{"formula": "K2LiNaS2", "sg": "C2", "xc": "PBEsol", "calculated VBM–CBM gap [eV]": 2.22}
{"formula": "Ga5P2As2Sb", "sg": "R3m", "case": "-0.5% biaxial strain in the (10-10) plane", "xc": "PBEsol", "frequency of the lowest Γ-point optical mode (negative values denote imaginary frequencies) [cm⁻¹]": 37.45}
{"formula": "IrCa2H5", "sg": "I4mm", "xc": "PET-OMAD-S (machine-learned potential)", "frequency of the lowest Γ-point optical mode (negative values denote imaginary frequencies) [cm⁻¹]": 157.7}
{"formula": "A15 PdTi3", "xc": "MACE-MPA-0 (machine-learned potential)", "frequency of the lowest Γ-point optical mode (negative values denote imaginary frequencies) [cm⁻¹]": 112.3}
{"formula": "AgCdPO4", "sg": "I-4", "xc": "PBEsol", "θD^el [K]": 189.8}
{"formula": "In2CuPtTi2", "sg": "P-6m2", "xc": "HSE06", "frequency of the lowest Γ-point optical mode (negative values denote imaginary frequencies) [cm⁻¹]": 64.54}
{"formula": "Zn2NbTi3", "sg": "P4/mmm", "xc": "PBEsol", "C33 [GPa]": 147.1, "C44 [GPa]": 66.92, "orientationally averaged unscreened plasma frequency [eV]": 4.224, "intraband plasma energy for polarisation parallel to the basal plane [eV]": 4.779, "ωp ∥ c [eV]": 2.802, "orientationally averaged ρλ figure of merit [10⁻¹⁶ Ω m²]": 9.495}
{"formula": "VNb2TaN4", "sg": "P3m1", "xc": "LDA", "density of states within about 0.2 eV of the Fermi energy [states/eV per atom]": 0.141}
{"formula": "CaLaPt", "sg": "Cmcm", "xc": "r²SCAN", "density of states within about 0.2 eV of the Fermi energy [states/eV per atom]": 0.793}
{"formula": "ScAuAg", "sg": "I4mm", "xc": "LDA", "atomic volume [Å³ per atom]": 17.4}
{"formula": "W2Ru3Al", "sg": "P4/mmm", "xc": "PBEsol", "frequency of the lowest Γ-point optical mode (negative values denote imaginary frequencies) [cm⁻¹]": 90.69}
{"formula": "Pd2Ge", "sg": "P4/nmm", "xc": "PET-OMat-S (machine-learned potential)", "highest Γ-point phonon frequency of the simulation cell [cm⁻¹]": 265.6}
{"formula": "Sn8Rh3Ru", "sg": "P422", "xc": "HSE06", "calculated VBM–CBM gap [eV]": 0.00}
{"formula": "Ga3InP3Sb", "sg": "R3m", "case": "biaxially strained by -0.5% in the (0001) plane", "xc": "GFN1-xTB (tight binding)", "atomic volume [Å³ per atom]": 24.2}
{"formula": "MoWSi2", "sg": "Imm2", "xc": "PBEsol", "atomic volume [Å³ per atom]": 14.6}
{"formula": "wurtzite ZnO", "sg": "P63mc", "case": "+2.4% biaxial strain in the (10-10) plane, other dimensions held", "xc": "LDA", "remark": "without LO-TO splitting", "highest-frequency Γ mode without LO–TO splitting [cm⁻¹]": 515, "experiment": "unstrained ZnO (P63mc): highest zone-centre phonon 551.7 cm⁻¹ (single crystal, 10 K, inelastic neutron scattering)"}